Computed values

Compound	Symmetry	Case	Functional	Result	measured
monoclinic HfTi3TaN4 (hafnium titanium tantalum nitride)	Cm	-	r²SCAN	mass density 9.26 g/cm3; decomposition energy (negative if stable) 73 meV atom⁻¹; E_coh per atom 6.94 eV per atom; D(E_F) 0.38 per eV per atom	-
orthorhombic NaSi2N3	Cmc2_1	-	r2SCAN+rVV10	V/N 10.5 Å^3/atom	volume 10.59 Å³/atom (293 K, diffraction)
tetragonal Hf5MoSi4 (hafnium molybdenum silicide)	P4/m	(201) surface plane	r²SCAN	adsorption energy of the undissociated H2O molecule with the r²SCAN meta-GGA -1.11 eV	-
tetragonal V4W3 intermetallic	I4/mmm	(001) surface plane	the study of adsorption in HSE06 (starting from r2SCAN's structures)	DFT-HSE06 adsorption energy of atomic oxygen -2.627 eV	-